When AlCu₂Ag (space group Pmmn) is calculated with DFT (r2SCAN), the formation energy is -0.1 eV/atom.
When ZnAg₂CaF₈ (space group C2/m) is calculated with r²SCAN+SOC (remark: doubtful: it includes the strain energy of another functional's geometry), the formation energy is -2.3 eV/atom.
We ran DFT (PBEsol) on α-UNa₂O₄ and found that its formation energy is -2.6 eV/atom. As measured, it has a formation enthalpy of -2.798 eV/atom (298.15 K, solution calorimetry).
We ran vdW-DF-C09 on TaLaCa₂O₆ (space group C2/m) (remark: doubtful: it includes the strain energy of another functional's geometry) and found that its formation energy is -3.4 eV/atom.
When antiperovskite SnBa₃O (space group Pm3̄m) is calculated with DFT (PBEsol), the formation energy is -1.5 eV/atom.
We ran DFT (r2SCAN) on NbTaFeO₆ (space group Cm) and found that its formation energy is -2.6 eV/atom.
When Mg3Y3PtPd2 (space group P-62m) is calculated with PET-OMat-S (machine-learned potential), the formation energy is -0.8 eV/atom.
We ran MS-PBEl on ordered Ca₂Zn₀.₂₅Cd₀.₇₅Si (space group Pm3̄m) (remark: doubtful: it includes the strain energy of another functional's geometry) and found that its formation energy is -0.3 eV/atom.
We ran r²SCAN+SOC on Hf₄SiC₂ (space group Cmcm) (remark: doubtful: it includes the strain energy of another functional's geometry) and found that its formation energy is -0.9 eV/atom.
We ran SevenNet-0 (machine-learned potential) on SiC (space group Cm) and found that its formation energy is 0.4 eV/atom. When SiC (phase not stated) is measured, the formation enthalpy is -65.3 kJ/mol (298 K, marked uncertain).
We ran DFT (r2SCAN) on Al₈Au₂Cu₂Ca (space group C2/m) and found that its formation energy is -0.3 eV/atom.
We ran MS-B86bl on Au₂BaSi (space group I4₁/amd) (remark: doubtful: it includes the strain energy of another functional's geometry) and found that its formation energy is -0.5 eV/atom.
When Zn₂CuRu (space group R3̄m) is calculated with DFT (PBEsol), the formation energy is 0.0 eV/atom.
When ordered Zn₀.₇₅Cd₀.₂₅O₂ (space group R3̄) is calculated with hybrid DFT (HSE06), the formation energy is -0.7 eV/atom.
We ran DFT (r2SCAN) on Rb4Cd4O2Se3S (space group P1) and found that its formation energy is -1.2 eV/atom.
We ran DFT (LDA) on MoReS4 (space group C2/m) (remark: doubtful: it includes the strain energy of another functional's geometry) and found that its formation energy is -0.8 eV/atom.
We ran WC on Pt₃PdZr₄Ge₄ (space group Pm) (remark: doubtful: it includes the strain energy of another functional's geometry) and found that its formation energy is -1.0 eV/atom.
When Pt₃S₄Te₂ (space group C2/m) is calculated with DFT (PBEsol), the formation energy is -0.4 eV/atom.
When Au₁₂Ge (space group Im3̄) is calculated with DFT (PBEsol), the formation energy is 0.1 eV/atom.
We ran r²SCAN+rVV10 on Mo2CoRh3Cu2 (space group C222) and found that its formation energy is 0.0 eV/atom.
When BiSbSe₂Te (space group P2₁/m) is calculated with TM (remark: doubtful: it includes the strain energy of another functional's geometry), the formation energy is -0.3 eV/atom.
When Ir₅Nb₃ (space group Amm2) is calculated with optB88-vdW (remark: doubtful: it includes the strain energy of another functional's geometry), the formation energy is -0.5 eV/atom.
When In₈N₂As₄BiSb (space group Cm) is calculated with BEEF-vdW (remark: doubtful: it includes the strain energy of another functional's geometry), the formation energy is 0.1 eV/atom.
When rocksalt PbTe (space group Fm3̄m) is calculated with DFT (LDA) (remark: doubtful: it includes the strain energy of another functional's geometry), the formation energy is -0.3 eV/atom. When it is measured, the formation enthalpy is -16.5 kcal/mol (NaCl type, 298 K).